Crystal, Space group, Case, Method, Result, measured
ordered Cs0.5Rb0.5Te, Pmc21, -, PBEsol, B0 14 GPa, -
rock-salt CaO, Fm-3m, -, r²SCAN+rVV10, theoretical smallest valence-to-conduction band gap at the same k-point 4.526 eV, "smallest direct gap 6.88 eV (NaCl type, single crystal, 2 K, direct gap at X point)"
LuCoC2, Amm2, +1.5% shear strain between [001] and [010], PET-OMat-S (machine-learned potential), strain energy 1.155 meV/atom; shear stress 2.164 GPa, -
V4SnN2Se, P-6m2, -, MS2, magnetization M 0.28 μ_B/atom, -
YBiO4, C2/c, -, r²SCAN+rVV10, conduction-band effective mass 0.35 m₀, -
L12 Pd3Ag, -, -, optB88-vdW, theoretical electronic band gap 0.00 eV, -
RbKO2, C2/c, +2.25% uniaxial strain along [001], LDA, lowest optical phonon frequency at Γ (imaginary shown as negative) 71.71 cm⁻¹, -
BSeF, Amm2, -, PBEsol+D3(BJ), lowest optical phonon frequency at Γ (imaginary shown as negative) 71.73 cm⁻¹, -
AlN, R3m, -, DSH, theoretical smallest valence-to-conduction band gap at the same k-point 6.474 eV, "AlN (F-43m): smallest direct gap 5.93 eV (film, spectroscopic ellipsometry)"
BaMgIn2, Fm-3m, -, PBEsol, lowest optical phonon frequency at Γ (imaginary shown as negative) 71.01 cm⁻¹, -
hexagonal ZnTe, P63mc, uniaxial [0001] strain of +4.5%, r²SCAN+D3(BJ), V/N 28.5 Å^3/atom, unstrained ZnTe (P63mc): volume 27.59 Å³/atom (diffraction)
YTiO, P4/nmm, -, TM, density of states N(E) averaged over approximately EF ± 0.2 eV 0.921 states/eV per atom, -